Calculated properties

Calculations on HfTiVTe6 (#156) ((0001) in-plane biaxial strain of +1.6%, no out-of-plane cell relaxation) with HSE06+D3(BJ) yield a maximum local spin moment of 1.906 μB.
Calculations on MnGaNO (#29) with PBE0 (remark: not the ground state) yield a maximum local spin moment of 4.516 μB and a median photon energy of the optical transitions of 9.642 eV.
With r2SCAN+rVV10, we obtain for LiFeHfZrO6 (#146) a maximum local spin moment of 4.057 μB.
With PBEsol, we obtain for ordered K0.5Rb0.5UO3 (#225) (uniaxially strained by +2% along [111]) a maximum local spin moment of 1.054 μB, a median photon energy of the optical transitions of 6.417 eV, an E(ε) − E(0) of 2.557 meV atom⁻¹ and a uniaxial stress (tension positive) of 2.714 GPa.
Calculations on CrSBr (#59) with HSE06 yield a maximum local spin moment of 2.857 μB. When CrSBr (Pmmn) is measured, the ordered moment is 3.09 μB (orthorhombic FeOCl-type, for Cr, 1.8 K, neutron powder diffraction).
Calculations on MnCrF5 (#15) with HSE06 yield a maximum local spin moment of 4.658 μB.
Calculations on NbV2CrN4 (#65) with HSE06 yield a maximum local spin moment of 2.785 μB.
With HSEsol, we obtain for VPt2S6 (#164) a maximum local spin moment of 1.260 μB.
Calculations on BaCr2O5 (#59) (uniaxially strained by +1.5% along [001]) with PBEsol (remark: doubtful: the result may have an error that comes from the set-up or the analysis) yield a maximum local spin moment of 1.471 μB.
With HSE06, we obtain for MnS (P42/mnm) (at 2.5 GPa) a maximum local spin moment of 4.207 μB. In the lab, MnS (Fm-3m) at ambient pressure shows an ordered moment of 4.54 μB (powder, for Mn, 4.2 K, neutron diffraction).
With HSE06, we obtain for CuTaVO6 (#2) (P-1 chemical order, 33% hetero-pairs) (remark: not the ground state) a maximum local spin moment of 0.755 μB.
Calculations on AgVI4 (#5) with LDA yield a maximum local spin moment of 2.045 μB.
Calculations on MgV2ZrO6 (#146) (FM state) with mBJ yield a maximum local spin moment of 1.845 μB.
With LDA, we obtain for FeTeCl7 (P1) a maximum local spin moment of 3.579 μB.
With PBEsol+SOC, we obtain for MnNiCl6 (#162) a maximum local spin moment of 2.764 μB and a magnitude of the largest atomic orbital magnetic moment of 0.124 μB.
Calculations on Ba2MnO4 (#139) with r²SCAN yield a maximum local spin moment of 2.764 μB.
With PBEsol+U+SOC, we obtain for YUO4 (P4/mmm) (+1.6% biaxial strain in the (001) plane) a maximum local spin moment of 0.926 μB and a magnitude of the largest atomic orbital magnetic moment of 1.445 μB.
With HSE06, we obtain for Cs2NaVI6 (#164) ([1-100], [0001] shear strain component = +3%) a maximum local spin moment of 1.996 μB.
With TM, we obtain for ordered CrAl0.5In0.5Se3 (#8) (ferromagnetic (001) sheets with alternating magnetization) a maximum local spin moment of 3.000 μB.
With HSEsol, we obtain for CsIrF6 (#166) (+1.5% uniaxial deformation along [0001], cell otherwise fixed) a maximum local spin moment of 1.383 μB.
Calculations on double perovskite Ba2CuOsO6 ((001) in-plane biaxial strain of -4.5%, no out-of-plane cell relaxation) with HSE06 (remark: doubtful: the run may have ended in a false, metastable or unconverged electronic or spin state) yield a maximum local spin moment of 1.355 μB.
With r²SCAN, we obtain for Ca2RuBiO6 (#225) a maximum local spin moment of 2.156 μB.
With LDA, we obtain for CuCl2 (#14) a maximum local spin moment of 0.465 μB. Measurements on CuCl2 (monoclinic layered, C2/m) find an ordered moment of 0.5 μB (for Cu, 2 K, neutron powder diffraction).
With LDA, we obtain for KFeO6Cl (#149) (pressurized to 5 GPa) a maximum local spin moment of 1.557 μB.
With r²SCAN, we obtain for LiOsP2O6 (#160) a maximum local spin moment of 2.005 μB.
With r²SCAN, we obtain for MgV5O12 (C2) a maximum local spin moment of 1.733 μB.
Calculations on PVO4 (#63) with HSE06 yield a maximum local spin moment of 1.843 μB. Measurements on it find an ordered moment of 0.8 μB (for V, at 2 K, by neutron diffraction, on a powder).
Calculations on VMo3SSe7 (#156) with rVV10 yield a maximum local spin moment of 0.865 μB.
With r²SCAN, we obtain for rhombohedral LaFeO3 (R-3c) (+2% uniaxial strain along [11-20]) a maximum local spin moment of 3.929 μB and a uniaxial stress (tension positive) of 4.986 GPa. In the lab, unstrained LaFeO3 (orthorhombic perovskite, Pnma) shows an ordered moment of 3.9 μB (for Fe).
Calculations on Fe3SnTe2 (#194) with HSE03 yield a maximum local spin moment of 3.208 μB.
With MS-PBEl, we obtain for C16H28CuN2O2 (C2/c) a maximum local spin moment of 0.616 μB.
Calculations on BaScRhO6 (#163) ((0001) biaxial strain, ε = -3%) with r²SCAN yield a maximum local spin moment of 1.026 μB, an E(ε) − E(0) of 15.35 meV atom⁻¹ and a ⟨σ∥⟩ (tension positive) of -5.080 GPa.